First-principles data

* O₈Si₃Sn (P1, no. 1): PBEsol energy of formation -2.43 eV per atom
* CdSiCS (P3m1), -1.5% uniaxial strain along [0001]: PBEsol volume 15.3 Å³ per atom
* CaSn2Pb (P4/mmm): LDA (remark: doubtful) density of states within about 0.2 eV of the Fermi level 0.358 states/eV per atom, mean Fermi velocity 5.506 10⁵ m/s
* chromium diantimonide (CrSb₂) (Fdd2, no. 43), -1.5% isotropic strain within the (010) plane: PBE volume 22.5 Å³ per atom [lab value: unstrained CrSb2 (Pnnm): volume 22.59 Å³/atom (diffraction)]
* NaCaAsO4 (Pnma), +4.5% biaxial strain in the (001) plane, other dimensions held: PBE (remark: without LO-TO splitting) top optical phonon 803 cm⁻¹
* tin dioxide (SnO₂) (P4₂/nmc, no. 137): PBEsol (remark: doubtful: the cell is unstable against strain in DFT) Young's modulus (Hill average) 77.12 GPa, Poisson's ratio (Hill average) 0.419 [lab value: SnO2 (P42/mnm): Young's modulus 263 GPa (298 K), Poisson's ratio 0.29 (298 K)]
* Bi₃SbTe₆, 2D form, +1.5% in-plane biaxial strain: PBEsol electron affinity 4.63 eV
* Hf₃O₈Si (Cmmm, no. 65), Pmmm configuration: HSE06 (remark: doubtful: it includes the strain energy of another functional's geometry) energy relative to the Immm order -6.202 meV/atom
* InPOF5 (C2/m): PBEsol mean distance from the P site to its 6 nearest neighbours 1.661 Å
* Ge2Si3 (C2/m): PBE lowest optical phonon at the zone centre (negative if imaginary) 86.01 cm⁻¹
* manganese diselenide (MnSe₂) (Pnma, no. 62), at the lattice parameters of MnS₂: PBE net moment 0.00 μB per atom [lab value: MnSe2 (P-3m1): saturation moment per atom 1.3 μB (monolayer, film, approximate, MBE-grown on GaSe-seeded GaAs)]
* BaMn₂O₅Y (P4/mmm, no. 123), [001] axis strained uniaxially by +1.2%: BLYP (remark: not the ground state) net moment 0.88 μB per atom [lab value: unstrained BaMn2O5Y (P4/nmm): saturation moment per atom 0.1056 μB (powder, magnetization)]
* osmium (Os) (P6₃/mmc, no. 194), [11-20] axis strained uniaxially by +2%: PBE density of states within about 0.2 eV of the Fermi level 0.579 states/eV per atom, mean Fermi velocity 7.887 10⁵ m/s
* Br₄CdZn, 2D form: PBEsol mean in-plane Young's modulus of the sheet 30.41 N/m
* chromium monosilicide (CrSi) (P6₃/mmc, no. 194), ferromagnetic (0001) sheets with alternating magnetization: PBEsol (remark: doubtful: it includes the strain energy of another functional's geometry) energy relative to the ferromagnetic start 1.89 meV per Cr atom
* CaO₆SrTi₂ (I-42m, no. 121), +1.6% isotropic strain within the (001) plane: MACE-MPA-0 (machine-learned potential) energy relative to the unstrained cell 5.440 meV/atom, mean in-plane stress, positive in tension 4.483 GPa
* IrMoO₅ (Amm2, no. 38), -1.6% isotropic strain within the (001) plane: PET-OMat-S (machine-learned potential) energy relative to the unstrained cell 11.48 meV/atom, mean in-plane stress, positive in tension -8.830 GPa
* AgCuN (Cmce): PET-OMAD-S (machine-learned potential) (remark: doubtful: it relaxed to a cell whose proportions differ from the given one's by over 8%) elastic Debye temperature 245.9 K
* AlCGa (F-43m, no. 216): PBEsol density 4.447 g/cm³, mean distance to the nearest neighbour 2.362 Å, lattice constant a 5.456 Å, mean distance from the Ga site to its 4 nearest neighbours 2.362 Å
* Au₂CdCl₆Mn (R3, no. 146): PBE (remark: doubtful: it includes the strain energy of another functional's geometry) energy of formation -0.65 eV per atom
* NiRuSi₄ (R-3m, no. 166): MACE-MPA-0 (machine-learned potential) shear modulus (Hill average) 18.14 GPa, Young's modulus (Hill average) 52.36 GPa, elastic constant C11 172.1 GPa, elastic constant C12 139.0 GPa, elastic constant C13 135.8 GPa, elastic constant C33 234.9 GPa
* rutile nickel fluoride (P4₂/mnm, no. 136): r2SCANh calculated band gap 5.01 eV [lab value: band gap 9.0 eV]
* CuGaSTe (Pm, no. 6): PET-OMat-S (machine-learned potential) shear modulus (Hill average) 7.14 GPa, Young's modulus (Hill average) 19.28 GPa, Poisson's ratio (Hill average) 0.350, longitudinal speed of sound in a polycrystal 2.623 km/s, transverse speed of sound in a polycrystal 1.260 km/s, elastic Debye temperature 140.5 K
* GeSb₂Se₄, 2D form: revTPSS (remark: doubtful) electron affinity 5.39 eV
* rhombohedral lanthanum gallate (R-3c, no. 167): PBEsol lattice constant a 5.526 Å, lattice constant c 13.27 Å, density 7.283 g/cm³, mean distance to the nearest neighbour 2.060 Å, shortest distance from Ga to its first shell of neighbours 1.975 Å, longest distance from Ga to its first shell of neighbours 1.975 Å [lab value: a = 5.543, c = 13.433 Å (diffraction); LaGaO3 (perovskite, Pnma): density 7.208 g/cm³ (from unit-cell volume)]
* Ag₂CaNi₉ (P6₃/mmc, no. 194): PBE volume 13.3 Å³ per atom
* GePt₂Si (Pmc2₁, no. 26), [100]–[001] shear strain: +3%: PBE mean distance to the nearest neighbour 2.443 Å, shortest distance from Si to its first shell of neighbours 2.404 Å, longest distance from Si to its first shell of neighbours 3.015 Å
* ilmenite-type magnesium metasilicate, +3% biaxial strain in (0001), no Poisson relaxation: r2SCAN energy relative to the unstrained cell 28.60 meV/atom, mean in-plane stress, positive in tension 16.41 GPa
* AuInMg₂ (Pmm2, no. 25), +1% isotropic strain within the (010) plane: PET-OMat-S (machine-learned potential) energy relative to the unstrained cell 1.045 meV/atom, mean in-plane stress, positive in tension 0.788 GPa
* Al₃Ga₂InN₆ (Cm, no. 8), +1.2% isotropic strain within the (010) plane: PBE lattice constant a 12.07 Å, lattice constant b 3.199 Å, lattice constant c 7.751 Å, density 4.818 g/cm³, mean distance to the nearest neighbour 1.941 Å, shortest distance from Ga to its first shell of neighbours 1.950 Å
* pre-perovskite lead titanate: r2SCAN lattice constant a 12.47 Å, lattice constant c 3.790 Å, density 6.832 g/cm³, mean distance to the nearest neighbour 1.918 Å, shortest distance from Ti to its first shell of neighbours 1.774 Å, longest distance from Ti to its first shell of neighbours 1.957 Å [lab value: a = 12.385, c = 3.82 Å (293 K, synchrotron powder diffraction); PbTiO3 (macedonite, tetragonal perovskite, P4mm): density 7.82 g/cm³]
* GeSiTi₂ (Pmmm, no. 47), +1.2% isotropic strain within the (100) plane: LDA volume 14.7 Å³ per atom